Simulation summary

a (3 1 1)-oriented In2Au surface (Fm-3m) (slab thickness = 11.8 Å) was studied in MGGAC, where its computed band gap equals 0.0 eV. Experimentally, bulk In2Au (Fm-3m) has a band gap of 0 eV (a metal, no gap).

Within DFT (PBEsol), Mo2GaC (R3m) is found to have a computed band gap of 0.0 eV. When Mo2GaC (MAX phase, P63/mmc) is measured, the band gap is 0 eV (a metal, no gap).